half-Heusler TaFeSb in F-43m
functional: SevenNet-l3i5 (machine-learned potential)
bulk modulus B_0: 179 GPa

CuPt-ordered Ga0.5Al0.5As in R3m, -3% uniaxial strain along [0001]
functional: DFT-PBEsol
min. optical phonon freq. at Γ (imag. as negative): 58.35 cm⁻¹

moschelite (mercurous iodide) in I4/mmm, +1.5% uniaxial strain along [100], other dimensions held
functional: rev-vdW-DF2
electron band mass: 0.18 mₑ

KRuO4 in I41/a, +3% biaxial strain in the (110) plane
functional: DFT-PBEsol
atomic volume: 17 Å³ per atom
measured: unstrained KRuO4 (I41/a): volume = 17.03 Å³/atom (diffraction)